Experiment gives unstrained TaN (P-6m2) a volume of 10.78 Å³/atom (diffraction). DFT (PBEsol) predicts that θ-TaN [P-6m2] (-4.5% biaxial strain in the (0001) plane) has a cell volume per atom of 9.9 Å³ per atom.